Q: What does PBEsol give for a nanosheet of WMoS₄ (isotropic in-plane strain of +1.5%)?
A: The mean electron effective mass is 0.36 m_e.

Task: estimate the PET-OMAD-S (machine-learned potential) result for ScAlN₂ (P6̄m2).
Answer: lowest optical phonon at the zone centre (negative if imaginary) 87.43 cm⁻¹

Task: estimate the PBE result for K6FeBi5 (Pmmn).
Answer: volume 42.0 Å³/atom

Measurements on Pd (Fm-3m) find a volume of 14.75 Å³/atom (diffraction).
Task: estimate the PBEsol result for Pd.
Answer: volume 14.5 Å³/atom

Q: What does LDA give for Ga₂TeSe (R3m) (remark: without LO-TO splitting)?
A: The highest zone-center phonon frequency is 295 cm-1.

Task: estimate the BLYP result for Li₂TaNbO₆ (I4mm) (-0.75% isotropic strain within the (001) plane).
Answer: volume 13.1 Å³/atom

Task: estimate the PBE result for TiO2 (P42/nmc) (on the lattice of HfO2) (remark: doubtful).
Answer: lowest optical phonon at the zone centre (negative if imaginary) -135.7 cm⁻¹

As measured, Au (Fm-3m) has a bulk modulus of 171 GPa.
Q: What does LDA give for Au?
A: The bulk modulus is 194 GPa.

Task: estimate the rVV10 result for CdGe₂Br₆ (P3̄m1).
Answer: formation energy -0.96 eV/atom

Measurements on unstrained Fe2O3 (corundum, R-3c) find a smallest direct gap of 2.58 eV (photoelectrochemical spectral response).
Task: estimate the PBE result for α-Fe₂O₃ (R3̄c) (ε_biax = +4.5% in the (0001) plane, all other strains zero) (remark: doubtful: the run may have ended in a false, metastable or unconverged electronic or spin state).
Answer: theoretical smallest direct gap 0.728 eV

Task: estimate the LDA result for NiPdIn2 (C2/m) (on the lattice of NiAuIn2).
Answer: density of states within about 0.4 eV of the Fermi level 0.475 states/eV per atom

Task: estimate the PBEsol result for RuNiGeSi (P2₁).
Answer: lattice constant a 4.633 Å, lattice constant b 4.635 Å, lattice constant c 4.694 Å, density 8.582 g/cm³, mean distance to the nearest neighbour 2.398 Å and β of the conventional cell 90.41 °

Task: estimate the revPBE+D3(BJ) result for Ag2AuSn (Pm) (remark: doubtful: it includes the strain energy of another functional's geometry).
Answer: formation energy -0.07 eV/atom

Task: estimate the r2SCAN result for Fe₂PI (R3̄m).
Answer: density of states within about 0.2 eV of the Fermi level 0.626 states/eV per atom, mean Fermi velocity 2.572 10⁵ m/s, spin polarisation near the Fermi level -27.28 % and largest spin moment on one atom 1.494 μB

Task: estimate the MACE-MPA-0+D3(BJ) (machine-learned potential) result for ZrSiS (P4/nmm) (ε_biax = +2.4% in the (001) plane, all other strains zero).
Answer: energy relative to the unstrained cell 23.91 meV/atom and mean in-plane stress, positive in tension 9.280 GPa

Task: estimate the PBE result for GaAlP₂ (P4̄m2) (+2% isotropic strain within the (001) plane).
Answer: lowest optical phonon at the zone centre (negative if imaginary) 125.7 cm⁻¹, mean electronic relative permittivity 9.503 and long-wavelength refractive index (mean over directions) 3.083